With PBEsol, we obtain for LaLuSi₂O₇ (C2, monoclinic) (constrained to the YLuSi₂O₇ lattice) (remark: without LO-TO splitting) a highest phonon wavenumber at q = 0 (without LO–TO splitting) of 1016 cm-1.
With HSE06, we obtain for BaMg₂O₃ (Immm, orthorhombic) (ε_biax = -2.25% in the (010) plane, all other strains zero) a calculated bandgap energy of 4.7 eV.
Experimentally, unstrained Ca2SnO4 (Pbam) has a volume of 13.02 Å³/atom (diffraction). With HISS, we obtain for Ca₂SnO₄ (Pbam, orthorhombic) (under biaxial strain of +3% in the (001) plane) a mean atomic volume of 13 Å³ per atom.
Calculations on YAlN₂ (P2/m, monoclinic) with r2SCAN-L yield a mean atomic volume of 12 Å³ per atom.